Calculated properties

## nickel molybdenum fluoride NiMoF₆ (R3̄), neutral Mo(Ni), relative to the pure elements, supercell of 32 atoms
r2SCAN+rVV10 results
E_form: -0.15 eV

## scandium indium nitride Sc₆In₂N (Fm3̄m), neutral Hᵢ, 36-atom simulation cell
DFT-PBEsol results
density of states N(E) averaged over approximately EF ± 0.4 eV: 0.884 states/eV per atom

## Rh-Co compound RhCo₄ (I4/mmm), (110) face, t_film = 3.6 Å
DFT-PBEsol results
total magnetic moment per atom: 1.64 μ_B/atom

## RbHgSbSe₃ (P2₁/c), (001) face, t_film = 8.4 Å
PBEsol+D3 results
remark: doubtful: it includes the strain energy of another functional's geometry
surface energy γ: 0.46 J/m²

## Pt-Pd-Sn compound Pt₆PdSn (P4/mmm), neutral Va(Pt) (next to 4 Pd and 8 Pt), 32-atom simulation cell
OFR2 results
density of states N(E) averaged over approximately EF ± 0.4 eV: 1.038 states/eV per atom

## Ca₃Sb₂P (P6₃)
LDA+SOC results
density of states N(E) averaged over approximately EF ± 0.4 eV: 0.210 states/eV per atom

## cesium zinc tin telluride Cs₂ZnSnTe₄ (I4̄2m), (100) face, t_film = 18.0 Å
DFT (r2SCAN) results
IP: 5.34 eV

## platinum sulfide PtS₂ (P6₃mc), isolated sheet, thickness of 4 layers
r2SCAN+D3(BJ) results
calculated lowest direct band-gap energy E_dir: 1.346 eV

## niobium nitride Nb₂N₃ (Pnma)
DFT (r2SCAN) results
volumetric mass density: 7.571 g/cm3
average nearest-neighbor distance: 2.116 Å
length of lattice vector a: 8.230 Å
b-axis length: 2.989 Å
c-axis length: 8.126 Å
mean bond length at the Nb site for 7-fold coordination: 2.175 Å
observed: a = 8.206, b = 2.984, c = 8.133 Å (powder X-ray diffraction, on the paper's own axes)

## cesium vanadium fluoride CsVF₃ (Pm3̄m)
PBEsol+DMFT results
max. long-lived d moment (PM state): 2.970 μB
maximum equal-time d-shell moment: 3.003 μB

## SrBi2O4 (C2/m)
r2SCAN+D3(BJ) results
length of lattice vector a: 19.27 Å
b-axis length: 4.329 Å
c-axis length: 6.037 Å
observed: a = 19.301, b = 4.356, c = 6.105 Å (X-ray powder diffraction, on the paper's own axes)

## Pb2SeS (P4/nmm), Ag substituting for Pb (next to 1 S and 5 Se), 1 in 16
DFT (r2SCAN) results
calculated width of the largest electronic gap close to EF: 0.464 eV
calculated highest occupied to lowest unoccupied eigenvalue gap: 0.000 eV
observed: undoped PbS0.5Se0.5 (alloy, Fm-3m): band gap = 0.33 eV (300 K)

## La2Ni4GeP3 (P-4m2), Sb substituting for Ge, 1 in 4
DFT (r2SCAN) results
energy of substitution: 0.83 eV

## W-Ru-Al compound W₂RuAl₅ (P4/mmm)
hybrid DFT (HSE06) results
density of states N(E) averaged over approximately EF ± 0.4 eV: 0.412 states/eV per atom

## IrO2 (Pa-3), P substituting for O, 1 in 16
DFT-PBEsol results
energy of substitution: 1.78 eV

## La-Au-Ag-Ga compound La₄AuAg₂Ga (R3̄m)
DFT (r2SCAN) results
length of lattice vector a: 5.357 Å
c-axis length: 26.35 Å
volumetric mass density: 7.898 g/cm3
average nearest-neighbor distance: 3.249 Å
min. internuclear distance: 3.224 Å

## Nb-Co-Cu compound NbCo₂Cu (Fm3̄m), Ag(Cu), 1 of 8 replaced
HLE17 results
density of states N(E) averaged over approximately EF ± 0.4 eV: 0.617 states/eV per atom

## Sc-Ni compound Sc₂Ni (Fd3̄m), Fe(Ni), 1 of 8 replaced
hybrid DFT (HSE06) results
calculated highest occupied to lowest unoccupied eigenvalue gap: 0.000 eV

## Sr-Ca-Au-Ag compound SrCaAuAg, slab model of the (110) surface, ca. 8 Å thick, outermost silver exchanged for zinc
PBEsol+D3(BJ) results
density of states N(E) averaged over approximately EF ± 0.2 eV: 0.847 states/eV per atom

## Ag2IrF6 (P-31m), Co substituting for Ag, 1 in 6
hybrid DFT (HSE06) results
density of states N(E) averaged over approximately EF ± 0.4 eV: 0.149 states/eV per atom
DOS spin polarization near EF: -100 %
M_tot per cell: 5 μB
largest local magnetic moment (spin contribution): 2.759 μB

## Fe3Ge2 (R-3m)
MACE-MPA-0 (machine-learned potential) results
bulk modulus B0: 109 GPa

## SrNi₄SbAs₂ (P4/mmm)
DFT (r2SCAN) results
density of states N(E) averaged over approximately EF ± 0.4 eV: 0.734 states/eV per atom

## Sc3AlO (Pm-3m), neutral Al-on-Sc antisite, 40-atom cell, from the pure elements
DFT-PBEsol results
E_form: 1.88 eV

## strontium tin selenide SrSn₄Se₅ (C2/m), Sb(Se) (site 2 of 3), 1 of 15 replaced
mBJ results
remark: doubtful: the cells may differ in a second way, such as a distortion that only some of them made, so their differences needn't come from the stated change
calculated width of the largest electronic gap close to EF: 0.577 eV

## SrCaNH (Imma)
hybrid DFT (HSE06) results
remark: doubtful
harmonic mean of the directional hole effective masses: 2.865 m₀

## Ti-Co-Al compound TiCoAl (P6̄2m)
PET-OMat-S (machine-learned potential) results
elastic constant C44: 93.25 GPa
Poisson's ratio from the Hill-averaged bulk and shear moduli: 0.320
longitudinal sound velocity vl (polycrystalline): 6.435 km/s
aggregate shear-wave velocity VS: 3.312 km/s
Debye temperature from elastic constants: 460.5 K

## TaSn₃S₆Se₂, isolated sheet
EV93 results
density of states N(E) averaged over approximately EF ± 0.4 eV: 0.175 states/eV per atom

## Ti₂GaN MAX phase, In(Ti), 2.78% In doping
r2SCAN+D3(BJ)-ATM results
density of states N(E) averaged over approximately EF ± 0.4 eV: 0.410 states/eV per atom

## LaYBC2 (I4mm), neutral La-on-Y antisite, 25-atom cell
DFT-PBEsol results
density of states N(E) averaged over approximately EF ± 0.4 eV: 0.282 states/eV per atom

## calcium tungsten oxide CaWO₄ (P2/c), (010) face, t_film = 5.8 Å
hybrid DFT (HSE06) results
calculated E_gap: 6.05 eV

## TiPt₂Se₃Te₃ (P3m1), neutral Va(Pt) (next to 3 Se and 3 Te), 36-atom simulation cell
r2SCAN+D3(BJ) results
remark: doubtful: the cell, or its vacuum, may be too small for this result
mean outward relaxation of the nearest neighbours around the defect: 0.126 Å
largest displacement of a host atom: 0.487 Å

## titanium niobium nitride Ti₂Nb₃N₅ (C2/m), (010) face, t_film = 4.3 Å
HSEsol results
calculated E_gap: 0.00 eV